| Crystal | Symmetry | Case | observed | Method | Remark | Result |
|---|---|---|---|---|---|---|
| intermetallic NbPt | P4/mmm | - | - | PET-OMat-S (machine-learned potential) | - | shear modulus (VRH average) 114.8 GPa; Hill Young's modulus EH 293.8 GPa; elastic constant C11 445.2 GPa; elastic constant C12 70.97 GPa; elastic constant C13 142.3 GPa; elastic constant C33 404.9 GPa |
| Ag4CaSb2 | R-3m | - | - | GGA-PBEsol | - | volume 21 Å³/atom |
| Y4AgZn | P4/mmm | - | - | WC | - | N(E) within ~0.2 eV of EF 1.405 states/eV per atom |
| ReB2-type RuB2 | P63/mmc | uniaxial [0001] strain of +2% | unstrained RuB2 (Pmmn): volume = 8.97 Å³/atom (diffraction) | GGA-PBEsol | - | volume 9 Å³/atom |
| CoCu2In | P4/mmm | - | - | r²SCAN | doubtful: the run may have ended in a false, metastable or unconverged electronic or spin state | N(E) within ~0.2 eV of EF 0.423 states/eV per atom; mean carrier speed at the Fermi energy 3.924 10⁵ m/s; ħω_p (directional average) 3.885 eV; in-plane Drude plasma frequency 4.304 eV; c-axis Drude plasma frequency 2.869 eV; directionally averaged resistivity–mean free path product 15.76 10⁻¹⁶ Ω m² |
| sodium gallium oxide (NaGaO2) | I-42d | - | - | OFR2 | - | formation energy from the elements -1.9 eV per atom |
| cadmium zinc selenide (Cd3ZnSe4) | Amm2 | [010]–[100] shear strain: +1.2% | - | HSE | - | lowest zone-center optical phonon frequency (negative if imaginary) 37.73 1/cm |
| Bi3Pb6IBr2 | C2/m | - | - | GGA-PBEsol | - | formation energy from the elements -0.3 eV per atom |
| Ga2In2As3Sb | P3m1 | -1% equibiaxial strain in (0001) | - | r²SCAN | - | ε⊥ (normal to the (0001) plane) 0.434 % |
| YCd2SbO6 | R3 | +2.25% shear strain between [0001] and [11-20] | - | ωB97X | - | calculated Eg 8.5 eV |
| intermetallic CuInSn | P42/mmc | - | - | DFT-LDA | - | volume 20 Å³/atom |
| Mg4S2SeTe | Cm | - | - | r²SCAN | without LO-TO splitting | highest Γ-point phonon frequency 341 1/cm |